How well do first-principles methods describe TiNiGa (P-62m)?

### Lattice constant c
| source | value | notes |
|---|---|---|
| expt. | 3.167 Å | diffraction |
| r2SCAN | 3.156 Å | calculated |
| LDA | 3.076 Å | calculated |
| PBEsol | 3.105 Å | calculated |

### Volume
| source | value | notes |
|---|---|---|
| expt. | 14.08 Å³/atom | diffraction |
| r2SCAN+rVV10 | 13.47 Å³/atom | calculated |
| PBEsol | 13.43 Å³/atom | calculated |
| MACE-MPA-0 (machine-learned potential) | 13.94 Å³/atom | calculated |
| LDA | 13.04 Å³/atom | calculated |
| HSE06 | 13.62 Å³/atom | calculated |
| PBE | 13.98 Å³/atom | calculated |
| PET-MAD-S 1.6 (machine-learned potential) | 13.63 Å³/atom | calculated |
| SG4 | 13.45 Å³/atom | calculated |
| PET-OMat-S (machine-learned potential) | 13.92 Å³/atom | calculated |
| optB88-vdW | 13.87 Å³/atom | calculated |
| SevenNet-0 (machine-learned potential) | 13.96 Å³/atom | calculated |
| r2SCAN+SOC | 13.63 Å³/atom | calculated |
| r2SCAN | 13.62 Å³/atom | calculated |

### Lattice constant a
| source | value | notes |
|---|---|---|
| expt. | 6.798 Å | diffraction |
| LDA | 6.637 Å | calculated |
| PBEsol | 6.705 Å | calculated |
| r2SCAN | 6.702 Å | calculated |